rutile GeO2 [P42/mnm]; PBE0; calculated band gap 4.5 eV [lab value: band gap 4.68 eV (rutile)]
EuPd2Si2 [I4/mmm, tetragonal]; revPBE+D3; unit-cell edge length a 4.129 Å; unit-cell parameter c 9.939 Å [lab value: a = 4.24, c = 9.863 Å (300 K, powder X-ray diffraction)]
chalcopyrite LiGaTe2; r²SCAN; atomisation energy per atom 2.98 eV/atom
InCl3 [C2/m, monoclinic]; vdW-DF3-opt2; calculated band gap 3.2 eV